crystal & symmetry & case & method & remark & result & experimental value \\
\hline
hexagonal Ge3Si & P6_3mc, no. 186 & As dopant on a Ge site (As_Ge) (next to 1 Ge and 3 Si), 1-in-24 doping, with -1.6% equibiaxial strain parallel to (0001) & PBEsol & doubtful & total magnetic moment per cell 0.351 μ_B; largest on-site spin moment 0.013 μ_B & - \\
cubic cesium hexaiodozirconate & Fm-3m, no. 225 & (111)-oriented surface, d_slab = 6.7 Å & PBE & - & calculated lowest direct band-gap energy E_dir 1.981 eV & - \\
GaSe & P-6m2 & sheet, 1 layer & r2SCAN+D3(BJ) & - & VBM depth below vacuum 6.12 eV & GaSe (P-6m2): ionisation energy 5.4 eV (ultraviolet photoemission in ultrahigh vacuum) \\
delta-Ni2Al3 & P-3m1 & (10-10) surface, 10.5 Å film & EAM (force field) & - & specific surface energy 1.95 J/m² & - \\